- GeSc2Te4 (No. 67): LDA energy per atom referenced to the I-4m2 atomic arrangement 7.568 meV atom⁻¹
- Ag4BaPSb (No. 160): PBEsol V/N 22.0 A^3/atom
- Li2MnCoAs2 (P-4m2), -1.6% uniaxial strain along [100]: PBE (remark: doubtful) V/N 14.9 A^3/atom
- InGa2B3N6 (No. 156): PBE density ρ 5.462 g/cm³, average nearest-neighbor distance 1.705 Å, lattice parameter a 2.955 Å, unit-cell parameter c 14.90 Å, mean In-site bond distance (CN = 3) 2.041 Å
- ordered Hf0.5Zr0.5O2 (No. 115), at 9 GPa: PBEsol lattice parameter a 3.527 Å, unit-cell parameter c 5.059 Å, density ρ 8.803 g/cm³, average nearest-neighbor distance 2.059 Å, shortest center-to-vertex distance in the O coordination polyhedron 2.054 Å, d_max from O to its first coordination shell 2.064 Å
- MoS2, sheet, +2% uniaxial strain along a shortest lattice vector, other dimensions held: REBO (force field) (remark: without LO-TO splitting) highest phonon wavenumber at q = 0 (without LO–TO splitting) 500 cm⁻¹
- Ti2NiMgO6 (No. 146), +2% biaxial strain in the (0001) plane: SevenNet-l3i5+D3(BJ) (machine-learned potential) ΔE vs. the undeformed cell 9.102 meV atom⁻¹, direction-averaged in-plane stress σip (positive for tension) 7.063 GPa
- wurtzite GaN (P63mc): B3PW91 calculated lowest direct bandgap 3.154 eV; vs lab value: band gap = 3.39 eV (2H, 300 K)
- Ti2HfO6 (No. 5), +1.5% shear strain between [010] and [100]: PBE calculated VBM–CBM gap 3.81 eV
- zinc blende ZnS, +1% uniaxial strain along [111]: GW (G0W0@PBEsol) calculated lowest direct bandgap 3.273 eV; vs lab value: unstrained ZnS (β, F-43m): band gap = 3.54 eV (300 K)
- diniobium carbide (Nb2C) (No. 164): PBEsol lowest zone-center optical phonon frequency (negative if imaginary) 155.1 cm⁻¹
- indium (In) (No. 225): PET-MAD-S 1.6 (machine-learned potential) V/N 26.0 A^3/atom; vs lab value: In (I4/mmm): volume = 26.14 Å³/atom (diffraction)
- tungsten dichloride dioxide (WO2Cl2) (No. 26), -3% uniaxial strain along [100], other dimensions held: rev-vdW-DF2 average nearest-neighbor distance 1.994 Å, shortest center-to-vertex distance in the W coordination polyhedron 1.784 Å, d_max from W to its first coordination shell 1.797 Å
- Al3Sc2YN6 (No. 5): PBEsol electron effective mass m* 0.34 m0
- t-hafnium oxide: CHGNet 0.3.0 (machine-learned potential) lowest zone-center optical phonon frequency (negative if imaginary) -42.21 cm⁻¹
- NbReS2Te2 (Pmn21), -1.2% biaxial strain in the (001) plane: r2SCAN+D3(BJ) electronic density of states near the Fermi level (within about 0.4 eV) 0.299 states/eV per atom, ΔE vs. the undeformed cell 4.075 meV atom⁻¹, direction-averaged in-plane stress σip (positive for tension) -2.439 GPa
- ordered Ge0.875Si0.125 (No. 31): PBEsol θD from elastic constants 363.0 K
- Al2B2As3P (No. 187): HSE03 calculated VBM–CBM gap 0.00 eV
- molybdenum dinitride (MoN2) (No. 194): GW (G0W0@PBEsol) calculated VBM–CBM gap 1.55 eV
- lanthanum gallate (LaGaO3) (No. 194): SevenNet-l3i5 (machine-learned potential) ΔHf -2.61 eV/atom
- NiPdOSe (Cm): LDA mean Ni-site bond distance (CN = 3) 1.992 Å
- CuPdCoFe (No. 47), +3% biaxial strain in the (001) plane, other dimensions held: PBE magnetic moment per atom 1.26 μB/atom
- niobium phosphide (NbP) (No. 187), +1% biaxial strain in the (0001) plane: PBEsol electronic density of states near the Fermi level (within about 0.2 eV) 0.282 states/eV per atom, mean Fermi speed 3.187 10⁵ m/s, ΔE vs. the undeformed cell 2.750 meV atom⁻¹, direction-averaged in-plane stress σip (positive for tension) 2.756 GPa
- magnesium germanium arsenide (MgGeAs2) (No. 122): vdW-DF C33 60.74 GPa, C44 34.28 GPa, Poisson's ratio (Hill) 0.264, longitudinal wave velocity of the polycrystalline aggregate 4.530 km s⁻¹, shear sound speed (polycrystalline) 2.566 km s⁻¹, θD from elastic constants 282.2 K